Simulation summary

tetragonal ScGaN$_2$ [#123]
functional: DFT (PBE)
volume: 10.8 Å³ per atom

rhombohedral CoPSe$_3$ [#148]
functional: rev-vdW-DF2
density of states within about 0.2 eV of the Fermi level: 0.246 states/eV per atom

tetragonal RuAg [#123]
functional: SevenNet-0 (machine-learned potential)
lowest optical phonon at the zone centre (negative if imaginary): 87.53 cm⁻¹

monoclinic SeS$_2$ [#5], 33% unlike-species pairs, P1 ordering
functional: DFT-LDA
formation energy: -0.05 eV per atom

orthorhombic PtPdSi$_2$ [#31], (001) in-plane biaxial strain of -3%
functional: DFT (PBE)
density of states within about 0.2 eV of the Fermi level: 0.310 states/eV per atom
energy relative to the unstrained cell: 20.09 meV/atom
mean in-plane stress, positive in tension: -7.228 GPa

monoclinic CdSnO$_3$ [#12]
functional: PBE0@PBE
calculated smallest direct gap: 2.957 eV
experiment: CdSnO3 (Pnma): band gap 3.0 eV (powder)

orthorhombic MgCdSSe [#25], using the MgZnSSe cell parameters
functional: DFT (PBE)
mean distance to the nearest neighbour: 2.431 Å
mean distance from the Cd site to its 4 nearest neighbours: 2.527 Å

4H-SiC, (11-20) in-plane biaxial strain of +2%
functional: DFT-LDA
volume: 10.6 Å³ per atom
experiment: unstrained SiC (R3m): volume 10.35 Å³/atom (diffraction)

rhombohedral Ga$_2$InAl$_2$N$_5$ [#160]
functional: MACE-MPA-0+D3(BJ) (machine-learned potential)
remark: without LO-TO splitting
highest zone-center phonon frequency: 716 cm⁻¹

SrPbTi2O6 [I-42m]
functional: DFT (PBE)
lattice constant a: 5.579 Å
lattice constant c: 7.914 Å
density: 6.561 g/cm³
mean distance to the nearest neighbour: 2.122 Å

cubic Ag$_3$CdNiSe$_4$ [#215], spin-unpolarized
functional: DFT (PBEsol)
remark: doubtful: it includes the strain energy of another functional's geometry
energy relative to the ferromagnetic start: -15.42 meV per Ni atom

orthorhombic MnFeCo$_3$Ni$_3$ [#25]
functional: vdW-DF
density of states within about 0.2 eV of the Fermi level: 1.185 states/eV per atom
spin polarisation near the Fermi level: -3.96 %
largest spin moment on one atom: 2.548 μB

monoclinic Ge$_2$SiN$_4$ [#9], (010) in-plane biaxial strain of -1.5%
functional: PBE0@PBE
calculated band gap: 4.83 eV

trigonal Cd$_7$ZnS$_8$ [#156], (11-20) in-plane biaxial strain of -0.8%
functional: HSE06@PBE
calculated smallest direct gap: 2.189 eV

HfNbO4 [P2_1]
functional: PET-OMat-S (machine-learned potential)
lowest optical phonon at the zone centre (negative if imaginary): 123.2 cm⁻¹

trigonal Bi$_7$AsTe$_4$ [#156]
functional: PBE+D3(BJ)
density of states within about 0.4 eV of the Fermi level: 0.469 states/eV per atom